DFT results

1. BaCoF₄ (Cmc2₁): MACE-MPA-0 (machine-learned potential) volume 16.3 Å³/atom; vs observed: volume = 15.11 Å³/atom (296 K, diffraction)
2. BiTaSe₄ (Cm), +1% biaxial strain in the (100) plane: optB88-vdW volume 27.7 Å³/atom
3. Bi3SbTe6 (R3m), -1% biaxial strain in the (0001) plane: DFT-LDA volume 32.4 Å³/atom
4. Sc₂In₂BN₅ (Cm): DFT (PBEsol) volume 12.0 Å³/atom
5. Rb₂MnO₂ (Pbcn): PBE+U volume 20.7 Å³/atom
6. LiMn₂O₄ (Imma): DFT (PBEsol) (remark: not the ground state) volume 9.5 Å³/atom; vs observed: LiMn2O4 (Fd-3m): volume = 10.01 Å³/atom (diffraction)
7. wurtzite GaN, +1% biaxial strain in the (0001) plane: DFT (PBEsol) volume 11.5 Å³/atom; vs observed: unstrained GaN (P63mc): volume = 11.52 Å³/atom (diffraction)
8. Cs₂AgSbBr₆ (P4/mmm), at 6 GPa: DFT (PBE) volume 31.0 Å³/atom
9. WMoN₂ (P3̄m1), +1% biaxial strain in the (11-20) plane: SevenNet-0 (machine-learned potential) volume 10.4 Å³/atom
10. Co₈Pt₄Ge₅ (I4/m): DFT (PBE) volume 13.3 Å³/atom
11. ZrNiGeSi (Pm): DFT (PBEsol) volume 15.4 Å³/atom
12. InAl₂Sb₃ (P3m1): DFT (PBE) volume 32.2 Å³/atom
13. B2 PtTi: PET-OMat-S (machine-learned potential) volume 16.0 Å³/atom; vs observed: volume = 16.26 Å³/atom (diffraction)
14. RuFe₂Ni (P4/mmm): DFT (PBEsol) volume 11.5 Å³/atom
15. In2PAs (P-4m2), +2.25% uniaxial strain along [001]: DFT-LDA volume 26.6 Å³/atom
16. WO3 (P4/nmm), -1.5% biaxial strain in the (001) plane: DFT (PBEsol) volume 13.7 Å³/atom; vs observed: unstrained WO3 (P4/nmm): volume = 13.83 Å³/atom (diffraction)